Simulation summary

According to r²SCAN+SOC, Hf2Ge in I4/mcm (+0.8% biaxial strain in the (110) plane) has an E<sub>strain</sub> of 2.163 meV/atom and an average in-plane normal stress (+ tensile, − compressive) of 2.252 GPa.

At the WC level, PbS<sub>3</sub>Se<sub>2</sub>Zn<sub>4</sub> in Imm2, #44 (remark: doubtful: it includes the strain energy of another functional's geometry) shows an E<sub>f</sub> of -0.61 eV/atom.

According to HSE06, Rb3SbO4 in Imm2 has a theoretical smallest direct gap of 4.009 eV and a hole eff. mass (directional harmonic avg.) of 3.823 m_e.

At the r²SCAN level, Ge<sub>6</sub>Se<sub>5</sub>Te in C2/m, #12 shows a length of lattice vector a of 13.30 Å, a lattice constant b of 4.036 Å, a c-axis lattice parameter of 11.55 Å, a calculated density of 5.649 g cm⁻³, an average nearest-neighbor distance of 2.658 Å and a cell angle beta (conventional cell) of 114.7 deg.

According to PBEsol, AlInPSb in P2<sub>1</sub>/m, #11 has a density of electronic states g(E) within roughly 0.2 eV on either side of the Fermi level of 0.294 states/eV per atom.

According to r²SCAN, ordered Si<sub>0.5</sub>Sn<sub>0.5</sub> in Cm, #8 (-1% isotropic strain within the (001) plane) has a V/N of 29.0 Å^3/atom.

In the lab, HfO2 (P21/c) shows a Debye temperature of 484 K (polycrystal, from elastic constants, from sonic-resonance elastic moduli). In the lab, HfO2 (phase not stated) shows a Poisson's ratio of 0.25 (bulk value). According to rVV10+U, cubic HfO<sub>2</sub> in Fm-3m, #225 has a Voigt-Reuss-Hill Poisson ratio ν<sub>VRH</sub> of 0.307, a polycrystalline longitudinal sound velocity of 6.130 km/s, a speed of sound (shear waves, polycrystal) of 3.233 km/s and a θ<sub>D</sub>^el of 481.2 K.

According to MACE-MPA-0 (machine-learned potential), Co<sub>5</sub>Fe<sub>2</sub>Zn in I4/mmm, #139 has a shear modulus (VRH average) of 78.16 GPa, a modulus of elasticity (Hill average) of 205.7 GPa, a second-order elastic constant C<sub>11</sub> of 333.4 GPa, a second-order elastic constant C<sub>12</sub> of 74.50 GPa, a second-order elastic constant C<sub>13</sub> of 157.9 GPa and a second-order elastic constant C<sub>33</sub> of 229.4 GPa.

According to PBEsol, Al<sub>5</sub>Co<sub>2</sub>Ti in I4/mmm, #139 has a density of electronic states g(E) within roughly 0.2 eV on either side of the Fermi level of 0.518 states/eV per atom, a shear modulus (VRH average) of 95.89 GPa, a modulus of elasticity (Hill average) of 233.0 GPa, a second-order elastic constant C<sub>11</sub> of 252.6 GPa, a second-order elastic constant C<sub>12</sub> of 75.82 GPa and a second-order elastic constant C<sub>13</sub> of 89.57 GPa.

At the PBEsol level, AuCo<sub>3</sub>Sn<sub>2</sub> in P-3m1, #164 (antiferromagnetic order between adjacent (11-20) planes) shows a V/N of 14.2 Å^3/atom.

At the PBEsol level, Hg<sub>3</sub>MgS<sub>2</sub>Se<sub>2</sub> in Cmm2, #35 shows a shear modulus (VRH average) of 14.57 GPa, a modulus of elasticity (Hill average) of 40.08 GPa, a Voigt-Reuss-Hill Poisson ratio ν<sub>VRH</sub> of 0.376, a polycrystalline longitudinal sound velocity of 3.314 km/s, a speed of sound (shear waves, polycrystal) of 1.479 km/s and a θ<sub>D</sub>^el of 166.8 K.

At the r²SCAN+D3(BJ) level, Ag<sub>2</sub>Ba<sub>2</sub>O<sub>2</sub>Se in Immm, #71 shows a hole eff. mass (directional harmonic avg.) of 0.963 m_e.

According to PBEsol, AgAu<sub>9</sub>In<sub>2</sub> in I4/mmm, #139 (I4/mmm ordering, 67% unlike pairs) has a density of electronic states g(E) within roughly 0.4 eV on either side of the Fermi level of 0.326 states/eV per atom and a configurational energy (P4/mmm ordering taken as zero) of -3.434 meV/atom.

According to GAM, CuOPTh in P4/nmm, #129 (+2% isotropic strain within the (110) plane) has a density of electronic states g(E) within roughly 0.2 eV on either side of the Fermi level of 0.059 states/eV per atom, an E<sub>strain</sub> of 7.577 meV/atom and an average in-plane normal stress (+ tensile, − compressive) of 4.187 GPa.

According to mTASK, BSe in Fmm2, #42 has a theoretical band gap of 2.99 eV.

According to r²SCAN+rVV10, Lu<sub>2</sub>MoN<sub>6</sub>W in R3, #146 has an effective mass of electrons of 0.59 m_e.

At the r²SCAN level, Cd<sub>7</sub>HgSeTe<sub>7</sub> in R3m, #160 shows a hole eff. mass (directional harmonic avg.) of 0.203 m_e.

At the MEAM (force field) level, Cu<sub>7</sub>Pd<sub>3</sub> in C2/m, #12 (+1.2% [001] uniaxial strain) shows an E<sub>strain</sub> of 0.721 meV/atom and a σ<sub>uniaxial</sub> (tensile > 0) of 1.551 GPa.

At the PBEsol level, Fe<sub>3</sub>Ti in Pm-3m, #221 shows a magnetic moment of 0.95 μB per atom.

At the HSE06 level, As<sub>2</sub>CaCo<sub>2</sub> in I4/mmm, #139 shows a V/N of 16.1 Å^3/atom.

At the r²SCAN-L level, Al<sub>2</sub>Ga<sub>3</sub>PSb<sub>4</sub> in R3m, #160 (remark: doubtful: it includes the strain energy of another functional's geometry) shows an E<sub>f</sub> of -0.24 eV/atom.

According to SG4, FeSn<sub>8</sub> in P-62m, #189 has a V/N of 24.0 Å^3/atom.

At the HSE06+D3(BJ) level, C<sub>6</sub>H<sub>5</sub>N<sub>3</sub>OS in P2<sub>1</sub>, #4 (P = 2 GPa) shows a theoretical smallest direct gap of 3.443 eV.

According to rev-vdW-DF2, HfMo3Se2Te6 in P3m1 (+1.2% uniaxial strain along [0001]) has a density of electronic states g(E) within roughly 0.4 eV on either side of the Fermi level of 0.289 states/eV per atom.